First-principles data

Sc2InS (R3m), (11-20) surface, 7.0 Å film / HSE06 hybrid DFT / calculated band gap: 0.00 eV
(11-20)-oriented MgAuP surface (P3m1), slab thickness = 4.1 Å / HISS+SOC / calculated band gap: 1.71 eV
Cu4Li3 (C2/m) / HSE06 hybrid DFT / calculated band gap: 0.00 eV
hexagonal LaBr3 (P63/m) / HSE06 hybrid DFT / calculated band gap: 4.67 eV [experiment: band gap = 5.9 eV]
CsAgCl2 (P4/nmm) / HSEsol / calculated band gap: 3.44 eV [experiment: CsAgCl2 (Cmcm): optical gap = 4.17 eV (powder, UV-vis spectrum)]
bismuthinite (Bi2S3) (Pnma) / r2SCANh / calculated band gap: 2.26 eV [experiment: band gap = 1.3 eV (orthorhombic)]
Sc2Au4ZnGa (R-3m), (11-20) surface, 9.2 Å film / HSE06 hybrid DFT / calculated band gap: 0.00 eV
PdNiSn (P-62m) / r2SCAN meta-GGA / calculated band gap: 0.00 eV
(010)-oriented Sc6GeSe2S3 surface (C2/m), slab thickness = 16.8 Å / DFT-LDA / calculated band gap: 0.00 eV
Au3In, (001) slab, t ≈ 10 Å, outermost In atoms replaced with Sb / HSE06 hybrid DFT / calculated band gap: 0.00 eV
WTe2 (tungsten telluride) (Pmn21) / HSE06+D3(BJ) / calculated band gap: 0.00 eV [experiment: WTe2 (1T' monolayer, Pmn21): band gap = 0.06 eV (monolayer, film, doped, ARPES)]
MgPbSSe (P-6m2), (11-20) surface, 10.0 Å film / SCAN / calculated band gap: 1.33 eV
Pd2Al, (001) slab, t ≈ 15 Å, outermost Pd atoms replaced with Pt / HSE06 hybrid DFT / calculated band gap: 0.00 eV
Mg2Si (magnesium silicide) (Pnma), (001)-oriented surface, slab thickness = 8.0 Å / DFT (PBEsol) / calculated band gap: 0.00 eV [experiment: bulk Mg2Si (antifluorite, Fm-3m): band gap = 0.77 eV (0 K, indirect)]
(010)-oriented BaSrCrO4 surface (P21/m), slab thickness = 5.8 Å / HSE06 hybrid DFT / calculated band gap: 3.08 eV
Sr3Co2O4Cl2, (101) slab, t ≈ 8 Å, outermost Co atoms replaced with Mn / GAM / calculated band gap: 0.00 eV
(11-20)-oriented NiAgCu3 surface (R3m), slab thickness = 5.2 Å / r2SCAN+rVV10 / calculated band gap: 0.00 eV
SrSiAs2 (I-42d), (110) surface, 12.6 Å film / N12-SX / calculated band gap: 1.58 eV
(110)-oriented ScZrRuAg surface (P4mm), slab thickness = 9.0 Å / HSE06 hybrid DFT / calculated band gap: 0.00 eV
Cr2Rh2C, (10-11) slab, ~9 Å thick, indexed on the ordered crystal's axes, outermost Cr replaced by Mo / DFT (PBEsol) / calculated band gap: 0.00 eV
(001)-oriented Mn3Si4 surface (I4/mmm), slab thickness = 9.2 Å / r2SCAN+rVV10 / calculated band gap: 0.00 eV
La3RhNi2Sn3, (10-10) film, about 13 Å thick (on the ordered crystal's own axes) / HSE06 hybrid DFT / calculated band gap: 0.00 eV
Al5AsSe4 (Immm) / r2SCAN-L / calculated band gap: 0.00 eV
(110)-oriented MgScHfFe surface (P4mm), slab thickness = 6.5 Å / PBEsol+DMFT / calculated band gap: 0.00 eV
(010)-oriented Mg6Pd5Sn surface (Immm), slab thickness = 10.0 Å / r2SCAN+D3(BJ)-ATM / calculated band gap: 0.00 eV
Cs2LiSb (Cmcm) / DFT (PBEsol) / calculated band gap: 0.96 eV
Hf2TaNbO8 (Cmm2) / HSE12s / calculated band gap: 0.00 eV
K2NiO2 (I4/mmm) / HSE06 hybrid DFT / calculated band gap: 3.62 eV
Sr2PtZn (P21/m) / HSE06 hybrid DFT / calculated band gap: 0.00 eV
(11-20)-oriented NiCu3Al3 surface (R3m), slab thickness = 4.0 Å / HSE06 hybrid DFT / calculated band gap: 0.00 eV
Sn2Te3 (Pnma) / rev-vdW-DF2 / calculated band gap: 0.00 eV
(110)-oriented Hf2ZrCo3 surface (P4/mmm), slab thickness = 4.4 Å / HSE12s / calculated band gap: 0.00 eV